Simulation summary

At the HISS level, orthorhombic Sr2CuO3 [Immm, no. 71] (uniaxial strain ∥ [001]: -1%) shows a calculated E_g of 0.00 eV. In experiments on unstrained Sr2CuO3 (single-chain cuprate, Immm), the band gap is 1.5 eV.

According to OFR2, RuPtCuAl [Pmmm] has an E_f of -0.39 eV per atom.

At the HISS level, monoclinic SnSi6C [Pm, no. 6] (-2.25% biaxial strain parallel to (100), zero out-of-plane strain) shows a calculated E_g of 0.00 eV.

At the DFT-PBEsol level, cubic As4SiS8 [F-43m, no. 216] (P = 1 GPa) shows a volume of 21.0 A^3/atom.

According to DFT-PBEsol, tetragonal TaSe4 [P4/mcc, no. 124] has a mass density of 7.486 g/cm3, an avg. NN distance r_NN of 2.570 Å, a lattice parameter a of 5.894 Å, a lattice parameter c of 6.345 Å and an average of the 5 shortest interatomic distances from the Se site of 2.781 Å.

According to DFT-PBEsol, orthorhombic TiW2RuN2 [Imm2, no. 44] has an incompressibility of 301 GPa.

According to DFT-r2SCAN, Hf3C2N [P-3m1] has a near-Fermi-level density of states (DOS, window half-width ≈ 0.2 eV) of 0.148 states/eV per atom, a Voigt–Reuss–Hill shear modulus of 201.9 GPa, a VRH-averaged elastic modulus E of 479.6 GPa, a c11 of 528.2 GPa, a c12 of 121.6 GPa and a c13 of 121.9 GPa.

At the PET-OMAD-S (machine-learned potential) level, trigonal InGaPBi [P3m1, no. 156] shows an E_f of -0.06 eV per atom.